First-principles data

Formula & Space group & System & Functional & Result & measured \\
\hline
ordered Zr₀.₅Ti₀.₅N & Fd3̄m & - & r2SCAN meta-GGA & bulk modulus K 271 GPa & - \\
natrotantite (Na₂Ta₄O₁₁) & - & non-spin-polarized & r2SCAN+U & bulk modulus K 166 GPa & - \\
KPb₁₂MoS₁₄ & R3̄ & - & r2SCAN+rVV10 & calculated density 7.05 g/cc; energy above the convex hull of competing phases 43 meV atom⁻¹; cohesive energy per atom 3.79 eV/atom & - \\
Sr₂FeTiO₆ & P4/mmm & - & r2SCAN+U & weight fraction released as O₂ in the first step 1.4 % & - \\
ordered ScSe₀.₈S₀.₂ & I4/m & - & r2SCAN meta-GGA & bulk modulus K 86 GPa & - \\
K₂Ba₃Mg₂H₁₂ & R3̄m & - & an estimate of Ce³⁺'s light (PBEsol ΔSCF and a learned potential's force constants, scaled to measurement) & predicted energy of the 5d–4f luminescence of Ce³⁺ 2.22 eV & - \\
Ge₁₈AsN₂₃ & Pm & - & HSE06 hybrid DFT & average volume per atom 12.5 Å³ per atom & - \\
Ag₂MgSiO₄ & Pc & - & r2SCAN+rVV10 & net magnetization 0.00 μB/atom & - \\
Pb₃W₂Te₇ & P1 & - & r2SCAN+rVV10 & net magnetization 0.00 μB/atom & - \\
beta-SnSe & Cmcm & - & HSE06 hybrid DFT & calculated E_g (direct) 0.71 eV & SnSe (orthorhombic (GeS-type, Pnma)): smallest direct gap 1.07 eV (single crystal, 20 K, photoreflectance) \\
KTlBa₅Nb₈O₂₆ & Cm & - & r2SCAN meta-GGA & average volume per atom 15.7 Å³ per atom & - \\
Cu₆TaO₈ & I422 & - & r2SCAN meta-GGA & average volume per atom 12.7 Å³ per atom & - \\